First-principles data

YIr₂O₆ in P3̄1m
functional: Boltzmann equation in r2SCAN
share of the lattice thermal conductivity that is tunnelling between modes at 300 K by the Boltzmann equation in r2SCAN: 2.00 %
mean width of the phonons, as a share of their frequency, at 300 K by the Boltzmann equation in r2SCAN: 1.00 %

BeSeO₄ in P3₁21
functional: Boltzmann equation in r2SCAN+rVV10
share of the lattice thermal conductivity that is tunnelling between modes at 300 K by the Boltzmann equation in r2SCAN: 5.62 %
ratio of the best direction's lattice thermal conductivity to the worst's at 300 K by the Boltzmann equation in r2SCAN: 1.88
lattice thermal conductivity in its worst direction at 300 K by the Boltzmann equation in r2SCAN: 5.15 W/(m K)
mean width of the phonons, as a share of their frequency, at 300 K by the Boltzmann equation in r2SCAN: 1.49 %
mean lattice thermal conductivity in r2SCAN with dispersion forces at 300 K: 6.7 W/(m K)

CaSc₂Se₄ in P2/m
functional: Boltzmann equation in r2SCAN+rVV10
share of the lattice thermal conductivity that is tunnelling between modes at 300 K by the Boltzmann equation in r2SCAN: 2.93 %
ratio of the best direction's lattice thermal conductivity to the worst's at 300 K by the Boltzmann equation in r2SCAN: 2.17
lattice thermal conductivity in its worst direction at 300 K by the Boltzmann equation in r2SCAN: 3.57 W/(m K)
mean width of the phonons, as a share of their frequency, at 300 K by the Boltzmann equation in r2SCAN: 1.26 %
mean lattice thermal conductivity at 300 K by the Boltzmann equation in r2SCAN: 5.90 W/(m K)

ordered Cd₀.₅Zn₀.₅Sb₀.₅As₀.₅ in P2₁/c
functional: Boltzmann equation in r2SCAN
share of the lattice thermal conductivity that is tunnelling between modes at 300 K by the Boltzmann equation in r2SCAN: 11.08 %
mean width of the phonons, as a share of their frequency, at 300 K by the Boltzmann equation in r2SCAN: 4.50 %

Cs₅SnP₃ in P2₁/c
functional: Boltzmann equation in r2SCAN
share of the lattice thermal conductivity that is tunnelling between modes at 300 K by the Boltzmann equation in r2SCAN: 46.00 %
ratio of the best direction's lattice thermal conductivity to the worst's at 300 K by the Boltzmann equation in r2SCAN: 1.08
lattice thermal conductivity in its worst direction at 300 K by the Boltzmann equation in r2SCAN: 0.27 W/(m K)
mean width of the phonons, as a share of their frequency, at 300 K by the Boltzmann equation in r2SCAN: 4.80 %
mean lattice thermal conductivity in r2SCAN at 300 K: 0.28 W/(m K)

NbOF₃ in P2₁2₁2₁
functional: Boltzmann equation in r2SCAN
share of the lattice thermal conductivity that is tunnelling between modes at 300 K by the Boltzmann equation in r2SCAN: 17.09 %
ratio of the lattice thermal conductivity in r2SCAN at 300 K in the best direction to that in the worst: 1.6
lattice thermal conductivity in r2SCAN at 300 K in the worst direction: 1.74 W/(m K)
mean width of the phonons, as a share of their frequency, in r2SCAN at 300 K: 3.3 %
mean lattice thermal conductivity at 300 K by the Boltzmann equation in r2SCAN: 2.08 W/(m K)

Ag₂HgSiTe₄ in Pc
functional: Boltzmann equation in r2SCAN
share of the lattice thermal conductivity that is tunnelling between modes at 300 K by the Boltzmann equation in r2SCAN: 22.52 %
ratio of the best direction's lattice thermal conductivity to the worst's at 300 K by the Boltzmann equation in r2SCAN: 1.15
lattice thermal conductivity in its worst direction at 300 K by the Boltzmann equation in r2SCAN: 0.41 W/(m K)
mean width of the phonons, as a share of their frequency, at 300 K by the Boltzmann equation in r2SCAN: 7.48 %
mean lattice thermal conductivity at 300 K by the Boltzmann equation in r2SCAN: 0.45 W/(m K)

Ba2SiSb4 in Cm
functional: Boltzmann equation in r2SCAN
share of the lattice thermal conductivity that is tunnelling between modes at 300 K by the Boltzmann equation in r2SCAN: 5.99 %
mean width of the phonons, as a share of their frequency, at 300 K by the Boltzmann equation in r2SCAN: 2.14 %

RbTe₂O₆ in P6₃mc
functional: Boltzmann equation in r2SCAN
share of the lattice thermal conductivity that is tunnelling between modes at 300 K by the Boltzmann equation in r2SCAN: 33.49 %
ratio of the best direction's lattice thermal conductivity to the worst's at 300 K by the Boltzmann equation in r2SCAN: 2.17
lattice thermal conductivity in its worst direction at 300 K by the Boltzmann equation in r2SCAN: 0.67 W/(m K)
mean width of the phonons, as a share of their frequency, in r2SCAN at 300 K: 3.2 %
mean lattice thermal conductivity in r2SCAN at 300 K: 1.19 W/(m K)

ordered Mg₀.₅Zn₀.₅Se₀.₅S₀.₅ in P3m1
functional: Boltzmann equation in r2SCAN
share of the lattice thermal conductivity that is tunnelling between modes at 300 K by the Boltzmann equation in r2SCAN: 0.40 %
ratio of the lattice thermal conductivity in r2SCAN at 300 K in the best direction to that in the worst: 1.4
lattice thermal conductivity in r2SCAN at 300 K in the worst direction: 13.61 W/(m K)
mean width of the phonons, as a share of their frequency, in r2SCAN at 300 K: 1.0 %
mean lattice thermal conductivity at 300 K by the Boltzmann equation in r2SCAN: 17.14 W/(m K)

Zn₃GeP₂Se₂ in Pm
functional: Boltzmann equation in r2SCAN+rVV10
share of the lattice thermal conductivity that is tunnelling between modes at 300 K by the Boltzmann equation in r2SCAN: 0.73 %
mean width of the phonons, as a share of their frequency, at 300 K by the Boltzmann equation in r2SCAN: 0.99 %

Zn₄Ta₂O₉ in P3̄c1
functional: Boltzmann equation in r2SCAN
share of the lattice thermal conductivity that is tunnelling between modes at 300 K by the Boltzmann equation in r2SCAN: 22.86 %
ratio of the best direction's lattice thermal conductivity to the worst's at 300 K by the Boltzmann equation in r2SCAN: 1.09
lattice thermal conductivity in its worst direction at 300 K by the Boltzmann equation in r2SCAN: 2.83 W/(m K)
mean width of the phonons, as a share of their frequency, at 300 K by the Boltzmann equation in r2SCAN: 4.45 %
mean lattice thermal conductivity at 300 K by the Boltzmann equation in r2SCAN: 2.92 W/(m K)

Bi₂SeS₂ in R3̄m
functional: Boltzmann equation in r2SCAN+rVV10
share of the lattice thermal conductivity that is tunnelling between modes at 300 K by the Boltzmann equation in r2SCAN: 6.00 %
ratio of the lattice thermal conductivity in r2SCAN with dispersion forces at 300 K in the best direction to that in the worst: 3.3
lattice thermal conductivity in its worst direction at 300 K by the Boltzmann equation in r2SCAN: 0.94 W/(m K)
mean width of the phonons, as a share of their frequency, in r2SCAN with dispersion forces at 300 K: 3.5 %
mean lattice thermal conductivity at 300 K by the Boltzmann equation in r2SCAN: 2.39 W/(m K)
experiment: Bi2SeS2 (Pnma): thermal conductivity = 0.72 W/(m K) (polycrystal, 98% dense, 295 K, less the electrons' part, laser flash)

BeAl₂SiN₄ in I4̄2m
functional: Boltzmann equation in r2SCAN
share of the lattice thermal conductivity that is tunnelling between modes at 300 K by the Boltzmann equation in r2SCAN: 0.29 %
ratio of the best direction's lattice thermal conductivity to the worst's at 300 K by the Boltzmann equation in r2SCAN: 1.16
lattice thermal conductivity in its worst direction at 300 K by the Boltzmann equation in r2SCAN: 102.01 W/(m K)
mean width of the phonons, as a share of their frequency, at 300 K by the Boltzmann equation in r2SCAN: 0.24 %
mean lattice thermal conductivity at 300 K by the Boltzmann equation in r2SCAN: 107.50 W/(m K)
mean lattice thermal conductivity in r2SCAN at 300 K in grains of 20 nm: 20.3 W/(m K)

ordered CuGaSe₁.₅S₀.₅ in C2
functional: Boltzmann equation in r2SCAN
share of the lattice thermal conductivity that is tunnelling between modes at 300 K by the Boltzmann equation in r2SCAN: 1.42 %
ratio of the best direction's lattice thermal conductivity to the worst's at 300 K by the Boltzmann equation in r2SCAN: 1.11
lattice thermal conductivity in its worst direction at 300 K by the Boltzmann equation in r2SCAN: 6.71 W/(m K)
mean width of the phonons, as a share of their frequency, at 300 K by the Boltzmann equation in r2SCAN: 2.14 %
mean lattice thermal conductivity at 300 K by the Boltzmann equation in r2SCAN: 7.00 W/(m K)

β-YF₃
functional: Boltzmann equation in r2SCAN
share of the lattice thermal conductivity that is tunnelling between modes at 300 K by the Boltzmann equation in r2SCAN: 12.00 %
ratio of the best direction's lattice thermal conductivity to the worst's at 300 K by the Boltzmann equation in r2SCAN: 1.57
lattice thermal conductivity in its worst direction at 300 K by the Boltzmann equation in r2SCAN: 3.17 W/(m K)
mean width of the phonons, as a share of their frequency, at 300 K by the Boltzmann equation in r2SCAN: 2.50 %
mean lattice thermal conductivity at 300 K by the Boltzmann equation in r2SCAN: 4.37 W/(m K)
mean lattice thermal conductivity in r2SCAN at 300 K in grains of 20 nm: 2.7 W/(m K)

In₂TeSe₄ in I4/m
functional: Boltzmann equation in r2SCAN+rVV10
share of the lattice thermal conductivity that is tunnelling between modes at 300 K by the Boltzmann equation in r2SCAN: 2.39 %
ratio of the best direction's lattice thermal conductivity to the worst's at 300 K by the Boltzmann equation in r2SCAN: 1.35
lattice thermal conductivity in its worst direction at 300 K by the Boltzmann equation in r2SCAN: 2.93 W/(m K)
mean width of the phonons, as a share of their frequency, at 300 K by the Boltzmann equation in r2SCAN: 1.90 %
mean lattice thermal conductivity in r2SCAN with dispersion forces at 300 K: 3.3 W/(m K)

Be₃SiAs₂Se₂ in P4̄m2
functional: Boltzmann equation in r2SCAN
share of the lattice thermal conductivity that is tunnelling between modes at 300 K by the Boltzmann equation in r2SCAN: 1.10 %
ratio of the best direction's lattice thermal conductivity to the worst's at 300 K by the Boltzmann equation in r2SCAN: 1.90
lattice thermal conductivity in its worst direction at 300 K by the Boltzmann equation in r2SCAN: 47.55 W/(m K)
mean width of the phonons, as a share of their frequency, at 300 K by the Boltzmann equation in r2SCAN: 0.24 %
mean lattice thermal conductivity at 300 K by the Boltzmann equation in r2SCAN: 75.97 W/(m K)
mean lattice thermal conductivity in r2SCAN at 300 K in grains of 20 nm: 9.93 W/(m K)

zinc-blende BeS in F4̄3m
functional: Boltzmann equation in r2SCAN
share of the lattice thermal conductivity that is tunnelling between modes at 300 K by the Boltzmann equation in r2SCAN: 0.50 %
ratio of the best direction's lattice thermal conductivity to the worst's at 300 K by the Boltzmann equation in r2SCAN: 1.00
lattice thermal conductivity in its worst direction at 300 K by the Boltzmann equation in r2SCAN: 149.78 W/(m K)
mean width of the phonons, as a share of their frequency, at 300 K by the Boltzmann equation in r2SCAN: 0.31 %
mean lattice thermal conductivity in r2SCAN at 300 K: 150.0 W/(m K)

CaZr4(PO4)6 in R-3
functional: Boltzmann equation in r2SCAN
share of the lattice thermal conductivity that is tunnelling between modes at 300 K by the Boltzmann equation in r2SCAN: 47.00 %
ratio of the lattice thermal conductivity in r2SCAN at 300 K in the best direction to that in the worst: 1.3
lattice thermal conductivity in r2SCAN at 300 K in the worst direction: 1.08 W/(m K)
mean width of the phonons, as a share of their frequency, in r2SCAN at 300 K: 5.8 %
mean lattice thermal conductivity at 300 K by the Boltzmann equation in r2SCAN: 1.29 W/(m K)

InSbS in C2/m
functional: Boltzmann equation in r2SCAN+rVV10
share of the lattice thermal conductivity that is tunnelling between modes at 300 K by the Boltzmann equation in r2SCAN: 1.00 %
ratio of the best direction's lattice thermal conductivity to the worst's at 300 K by the Boltzmann equation in r2SCAN: 7.59
lattice thermal conductivity in its worst direction at 300 K by the Boltzmann equation in r2SCAN: 1.29 W/(m K)
mean width of the phonons, as a share of their frequency, at 300 K by the Boltzmann equation in r2SCAN: 1.30 %
mean lattice thermal conductivity at 300 K by the Boltzmann equation in r2SCAN: 4.62 W/(m K)

CdAlSbTe in R3m
functional: Boltzmann equation in r2SCAN+rVV10
share of the lattice thermal conductivity that is tunnelling between modes at 300 K by the Boltzmann equation in r2SCAN: 0.47 %
ratio of the best direction's lattice thermal conductivity to the worst's at 300 K by the Boltzmann equation in r2SCAN: 1.40
lattice thermal conductivity in its worst direction at 300 K by the Boltzmann equation in r2SCAN: 6.47 W/(m K)
mean width of the phonons, as a share of their frequency, at 300 K by the Boltzmann equation in r2SCAN: 1.01 %
mean lattice thermal conductivity at 300 K by the Boltzmann equation in r2SCAN: 8.18 W/(m K)

SrSc₂Se₄ in P2/m
functional: Boltzmann equation in r2SCAN+rVV10
share of the lattice thermal conductivity that is tunnelling between modes at 300 K by the Boltzmann equation in r2SCAN: 3.07 %
ratio of the best direction's lattice thermal conductivity to the worst's at 300 K by the Boltzmann equation in r2SCAN: 2.04
lattice thermal conductivity in its worst direction at 300 K by the Boltzmann equation in r2SCAN: 2.76 W/(m K)
mean width of the phonons, as a share of their frequency, in r2SCAN with dispersion forces at 300 K: 1.5 %
mean lattice thermal conductivity in r2SCAN with dispersion forces at 300 K: 4.3 W/(m K)

ZnGeTeO₆ in P312
functional: Boltzmann equation in r2SCAN
share of the lattice thermal conductivity that is tunnelling between modes at 300 K by the Boltzmann equation in r2SCAN: 3.23 %
ratio of the best direction's lattice thermal conductivity to the worst's at 300 K by the Boltzmann equation in r2SCAN: 1.64
lattice thermal conductivity in its worst direction at 300 K by the Boltzmann equation in r2SCAN: 5.38 W/(m K)
mean width of the phonons, as a share of their frequency, at 300 K by the Boltzmann equation in r2SCAN: 1.55 %
mean lattice thermal conductivity at 300 K by the Boltzmann equation in r2SCAN: 7.67 W/(m K)